rhombohedral PtAlO2 (R-3m, no. 166)
functional: DFT-r2SCAN
ρ_calc: 10.13 g/cc
energy above the lowest-energy combination of other phases: -12 meV atom⁻¹
N(EF): 0.13 per eV per atom

monoclinic Re4Os2Ir (P21/m, no. 11)
functional: DFT-r2SCAN
ρ_calc: 21.76 g/cc
energy above the lowest-energy combination of other phases: 16 meV atom⁻¹
cohesive energy: 7.81 eV per atom
N(EF): 0.58 per eV per atom

monoclinic Li4Al8Nb3VN16 (100) surface (P21, no. 4)
functional: DFT-r2SCAN
surface formation energy: 1.80 J m⁻²

orthorhombic ZnSb2 (Pbca, no. 61)
functional: DFT-r2SCAN
volume: 31.0 Å³/atom

tetragonal ZnGa2SnP4 (102) surface (I-42m, no. 121)
functional: DFT-r2SCAN
surface formation energy: 0.88 J m⁻²

cubic CdTa2N4 (Fd-3m, no. 227)
functional: DFT-r2SCAN
compression modulus: 218 GPa

rhombohedral Fe8Al18Si5 (R-3, no. 148)
functional: DD-r²SCANH
offset of the lowest direct gap above the band gap computed with DD-r²SCANH: 0.24 eV

trigonal GaAlN2 (P3m1, no. 156), temperature: 300, grain: 20
functional: DFT-r2SCAN
lattice thermal conductivity along the most conductive direction at 300 K (BTE, r2SCAN): 215.14 W/mK
isotopically pure average lattice thermal conductivity at 300 K (r2SCAN, BTE): 202.04 W/mK
4-phonon to total scattering rate ratio for heat-carrying modes (phonon BTE, r2SCAN, 300 K): 2.7 %
Λ50 at 300 K (phonon BTE, r2SCAN): 537.1 nm
lattice thermal conductivity along the a axis at 300 K from the Boltzmann transport equation with r2SCAN: 215.14 W/mK
b-axis lattice thermal conductivity at 300 K from the Boltzmann transport equation with r2SCAN: 215.14 W/mK

orthorhombic Si3P3H (Pnma, no. 62)
functional: DFT-r2SCAN
calculated minimum direct band gap: 1.95 eV

orthorhombic WNiB (Pnma, no. 62)
functional: DFT-r2SCAN
shear modulus: 177 GPa
Young modulus: 451 GPa

trigonal Pt2TiO6 (P-31m, no. 162), temperature: 300
functional: Boltzmann equation in r²SCAN+U
average κ_lat (r2SCAN+U, 300 K): 29.0 W/mK
lattice thermal conductivity along the least conductive direction at 300 K (BTE, r2SCAN+U): 20.84 W/mK
ratio of κph along the most conductive direction to that along the least conductive (300 K, Boltzmann equation, r²SCAN+U): 1.59
r2SCAN+U BTE mode-averaged phonon linewidth normalized by frequency at 300 K: 0.85 %
proportion of κ_lat due to intermode phonon tunnelling at 300 K (Boltzmann transport, r²SCAN+U): 1.37 %

Be3Te5 (P42/mmc)
functional: r²SCAN+rVV10
heat of formation: -0.27 eV per atom

cubic Ca2NiCuH6 (Fm-3m, no. 225)
functional: DFT-r2SCAN
ρ_calc: 3.88 g/cc
energy above the lowest-energy combination of other phases: 48 meV atom⁻¹
N(EF): 0.13 per eV per atom

orthorhombic Li13I17 (Fmm2, no. 42)
functional: r²SCAN+D4
frequency of the softest optical mode at the Brillouin-zone center: 10 cm⁻¹
highest zone-centre phonon wavenumber with the longitudinal-optical (LO) correction: 409 cm⁻¹

ZnAlON (P3m1), temperature: 300, grain: 20
functional: Boltzmann equation in the hybrid HSE06
mean phonon thermal conductivity at 300 K from Boltzmann transport with the HSE06 hybrid functional: 59.73 W/mK
lattice thermal conductivity along the least conductive direction at 300 K (BTE, HSE06): 47.18 W/mK
lattice thermal conductivity anisotropy ratio κ_max/κ_min at 300 K (BTE, HSE06): 1.40
avg. phonon linewidth/frequency (300 K, BTE, HSE06): 0.54 %
off-diagonal fraction κOD/κL at 300 K from phonon Boltzmann transport at the HSE06 level: 0.11 %
directionally averaged HSE06 κL at 300 K with 20 nm grains: 13.1 W/mK

rhombohedral Co2Be9B (R3m, no. 160), spin-orbit: if heavy
functional: DFT-r2SCAN
r2SCAN electron-phonon resistivity at 300 K in the lowest-resistivity direction, including any SOC correction: 20.30 uOhm cm
ρ_max/ρ_min over directions (r2SCAN, SOC-corrected where applicable): 1.04
ρph(77 K) from Ziman's formula (r2SCAN, with any SOC correction): 0.90 uOhm cm
phonon-limited TCR at 300 K: 0.508 % per K
τ_Drude (300 K, r2SCAN, SOC-corrected where applicable): 20.0 fs
r2SCAN plasma energy including any spin-orbit correction: 3.43 eV

ScTa3O6 (P-62m)
functional: DFT-r2SCAN
compression modulus: 189 GPa

BeIn2S4 (Fd-3m), wavelength: 355, thickness: 2000, diameter: 50, bias: 3, gap: HSE06, bands: semilocal
functional: AMSET (on r²SCAN's bands)
μn (photodiode): 100.0 cm2/V·s
photodiode hole mobility μh: 11.4 cm2/V·s

ZnMnSnN3 (C222)
functional: DFT-r2SCAN
ρ_calc: 6.15 g/cc
energy above the lowest-energy combination of other phases: 127 meV atom⁻¹
cohesive energy: 3.83 eV per atom

monoclinic SrThTa2O8 (P2, no. 3)
functional: DFT-r2SCAN
heat of formation: -3.47 eV per atom

tetragonal CaZn2In2 (213) surface (I4/mmm, no. 139)
functional: DFT-r2SCAN
surface formation energy: 0.81 J m⁻²

orthorhombic Rb2SnBr2F2 (010) surface (Pnma, no. 62)
functional: r²SCAN+rVV10
E_vac − E_VBM: 5.80 eV

tetragonal BaZnGe3 (I4mm, no. 107)
functional: isotropic Eliashberg theory in r²SCAN
superconducting critical temperature Tc from the isotropic Eliashberg equations: 1.8 K

CuAu-type copper indium ditelluride
functional: DFT-HSE06
calculated minimum direct band gap: 0.82 eV
experiment: CuInTe2 (I-42d): band gap = 0.98 eV

Tb4ZrAl15 (R-3m)
functional: DFT-r2SCAN
remark: 4f moments left out
magnetization M: 0.00 μ_B/atom

tetragonal HfPd2Ag3 (P4/mmm, no. 123)
functional: DFT-r2SCAN
ρ_calc: 11.79 g/cc
cohesive energy: 4.21 eV per atom
N(EF): 0.323 per eV per atom

trigonal AgBeAlO3 (P3m1, no. 156)
functional: DFT-r2SCAN
compression modulus: 189 GPa

Li2CuVS4 (I-42m)
functional: DFT-r2SCAN
lattice thermal conductivity along the a axis at 300 K from the Boltzmann transport equation with r2SCAN: 5.60 W/mK
b-axis lattice thermal conductivity at 300 K from the Boltzmann transport equation with r2SCAN: 5.60 W/mK
c-axis lattice thermal conductivity at 300 K from the Boltzmann transport equation with r2SCAN: 3.33 W/mK
Λ50 at 300 K (phonon BTE, r2SCAN): 58.5 nm
isotopically pure average lattice thermal conductivity at 300 K (r2SCAN, BTE): 4.88 W/mK
4-phonon to total scattering rate ratio for heat-carrying modes (phonon BTE, r2SCAN, 300 K): 18.9 %

Th3P4-type La3S4
functional: PBEsol with the coupling to phonons
Sommerfeld constant γ: 38.44 mJ/(mol K²)

triclinic CsGe2Br5 (P1, no. 1)
functional: r²SCAN+rVV10
calculated minimum direct band gap: 1.77 eV

Bi8WMo2TeO24 (P21)
functional: DFT-r2SCAN
magnetization M: 0.00 μ_B/atom

monoclinic AgScSi2O6 (C2/c, no. 15)
functional: DFT-r2SCAN
heat of formation: -2.82 eV per atom